r²SCAN+U gives Sr2CoRhO5 (Cmc21) a Vzz at the Co nucleus of -10.7 ×10²¹ V/m², a ηQ(Co) of 0.69, an abs(CQ) for Co of 109 MHz, a Co NQR frequency ν_NQR (highest line) of 22.2 MHz, a Vzz at the Rh nucleus of -5.05 ×10²¹ V/m² and a ηQ(Rh) of 0.37.
r²SCAN+rVV10 gives RbGe3As3 (Pnma) an average volume per atom of 26.1 A^3/atom.
r²SCAN+U predicts that PbV6O11 (C2/m) has a total magnetic moment per atom of 0.56 Bohr magnetons per atom.
DFT-r2SCAN gives Na6UO6 (R-3) a Vzz at the O nucleus of -1.21 ×10²¹ V/m², a ηQ(O) of 0.95, an abs(CQ) for O of 0.752 MHz and an O NQR frequency ν_NQR (highest line) of 0.201 MHz.
DFT-r2SCAN predicts that DyCuIn (P-62m) has an unscreened Drude ħω_p of 3.72 eV, a smallest principal Drude plasma energy ħω_p of 2.47 eV, a first (lowest) plasmon energy of 13.35 eV, a solar absorptance αs (opaque) of 43 %, a visible light transmission (VLT) through a 10 nm film of 25 % and a width of the energy range where the principal components of Re ε differ in sign of 0.00 eV.
r²SCAN+rVV10 shifted to the HSE06 gap predicts that C9H10HoNO9 (P-1) has a n(589 nm) at 19° from the a axis of 1.59, a principal refractive index at 589 nm (axis inclined 29° to c) of 1.76 and a refractive index at 589 nm in a direction 11° from the b axis of 1.88.
DFT-HSE06 gives BaPd2Se4 (P2_1/m) a calculated direct gap Eg^dir of 1.24 eV and a calculated band-gap energy (incl. SOC) of 1.09 eV.
DFT-r2SCAN gives ordered ZrSb0.5As0.5 (R3m) a number of 4s electrons per arsenic atom in filled states of 1.5, a normalized first moment of the occupied As 4s projected density of states about EF of -12.03 eV, a number of 4p electrons per arsenic atom in filled states of 3.7 and a normalized first moment of the occupied As 4p projected density of states about EF of -4.12 eV.
DFT-r2SCAN gives Nb6RhPt (Pm-3) a L* of 85, a redness (a*) of -3, a color parameter b* of 0.00 and a chroma C* of 3.
DFT-r2SCAN predicts that Sc2ZrS (R3m) has a Vzz at the Zr nucleus of 7.14 ×10²¹ V/m², a ηQ(Zr) of 0.00, an abs(CQ) for Zr of 30.4 MHz, a Zr NQR frequency ν_NQR (highest line) of 9.11 MHz, a Vzz at the S nucleus of 1.67 ×10²¹ V/m² and a ηQ(S) of 0.00.
DFT-r2SCAN gives BaRu2In9 (P6/mmm) an unscreened Drude ħω_p of 3.23 eV, a smallest principal Drude plasma energy ħω_p of 2.95 eV, a first (lowest) plasmon energy of 11.85 eV, a solar absorptance αs (opaque) of 44 %, a visible light transmission (VLT) through a 10 nm film of 16 % and a width of the energy range where the principal components of Re ε differ in sign of 0.00 eV.
DFT-r2SCAN predicts that Au5AlBi (P4/mmm) has a volume-normalised absorption cross-section of a small spherical particle in water over 400–700 nm of 19 μm²/μm³ and a volume-normalised absorption cross-section of a small spherical particle in water over 700–1350 nm of 2.3 μm²/μm³.
DFT-r2SCAN predicts that HfZr6In5 (P2/m) has a N(EF) including spin-orbit coupling of 0.81 per eV per atom.
DFT-r2SCAN gives cubic Ca4Al6O12(SO4) a pressure coefficient of the band gap dE_g/dP of 53.7 meV/GPa, a calculated slope of Eg versus the natural logarithm of volume of -5.04 eV, a calculated V(∂Eg^dir/∂V) of -4.55 eV and a B of 93.9 GPa.
r²SCAN with spin–orbit coupling predicts that ZnV2O6 (Amm2) has an electronic band gap at the r2SCAN+SOC level of 1.94 eV. As measured, ZnV2O6 (C2/m) has a band gap of 2.09 eV (powder, diffuse reflectance).
r²SCAN+rVV10 predicts that Tl2HfBr4F2 (C2/m) has a ΔHf of -1.96 eV atom⁻¹.
DFT-r2SCAN predicts that AgBi2O4 (P4/ncc) has a number of 2p electrons per oxygen atom in filled states of 5.0 and a barycentre of the filled part of the O 2p band referenced to the valence band edge Ev of -3.34 eV.
r²SCAN+rVV10 predicts that C18H38Cl4CrO4Zn2 (P-1) has a calculated direct gap Eg^dir of 1.35 eV.
r²SCAN with spin–orbit coupling predicts that Al2CTe (I-42d) has a VB split-off energy of 0.41 eV, a spin splitting of the valence band of 0.00 meV and a conduction-band spin splitting of 0.00 meV.
r²SCAN+U predicts that Rb2Cu(H2P2O7)2·2H2O (P-1) has an absolute difference between majority- and minority-spin VBM energies of 0.37 eV and an opposite-spin conduction band edge above the CBM of 2.73 eV.
r²SCAN+rVV10 gives Cs4MgCl6 (R-3c) a convex hull distance ΔE_hull of 21 meV per atom, a cohesive energy of 3.49 eV atom⁻¹ and a D_calc of 3.38 g/cm^3.
DFT-r2SCAN gives CoInAs (Pmn21) a ΔHf of -0.05 eV atom⁻¹.
r²SCAN+rVV10 gives NH4La(C2O4)2 (P2_1/c) a C44 of 39.9 GPa, a C55 of 18.3 GPa, a C66 of 13.5 GPa, a C15 of 5.0 GPa, a C25 of 2.4 GPa and a C35 of 15.7 GPa.
DFT-r2SCAN gives MgNiRuGa (Pmmm) a L* of 79, a redness (a*) of -2, a color parameter b* of 1 and a chroma C* of 2.
r²SCAN+rVV10 shifted to the HSE06 gap gives Ga3HfBr7 (Cm) a direct absorption edge (α = 1 μm⁻¹) of 3.21 eV, a calculated energy difference ΔE (absorption onset minus band gap) of 0.12 eV, a direct absorption edge (α = 10 μm⁻¹) of 3.39 eV, an α at 589 nm (direct transitions only) of 0.00 per μm and a maximum theoretical PV efficiency for a 0.5-micrometer-thick absorber (direct absorption only) of 2.6 %.
r²SCAN with spin–orbit coupling gives Fr2SnO3 (Cmcm) a spin splitting of the valence band of 0.00 meV, an α (VB spin splitting) of 0.00 eV Å, a conduction-band spin splitting of 0.00 meV and a spin-splitting coefficient α for conduction electrons of 0.00 eV Å.
r²SCAN+rVV10 gives C7H8MnO7 (P3_221) an in-plane (ab) hole effective mass of 14 m0 and a hole effective mass along c of 20 m0.
DFT-HSE06 predicts that LiPtBr4 (P2_1/c) has a calculated direct gap Eg^dir of 1.67 eV.
DFT-r2SCAN gives Cs2(NH3)H2 (Cm) a VB1–VB2 splitting of 0.27 eV.
DFT-r2SCAN predicts that TiTaNb (Fmm2) has a mean Ti Bader volume of 13.4 Å³, a mean Ta Bader volume of 20.4 Å³ and a mean Nb Bader volume of 19.5 Å³.
DFT-r2SCAN gives Ca5AuZn2 (I4/mcm) a reflectivity (450 nm) of 71 %, a reflectivity (550 nm) of 69 %, a reflectivity (633 nm) of 69 % and a reflectivity (650 nm) of 70 %.
DFT-r2SCAN gives Cu2SO4 (C2/c) a B/G ratio of 2.71, a longitudinal sound velocity of 3.36 km s⁻¹, a transverse acoustic velocity of 1.67 km s⁻¹, a Debye velocity of 1.88 km s⁻¹, a Debye temperature of 238 K and a theoretical minimum κL of 0.68 W/m·K.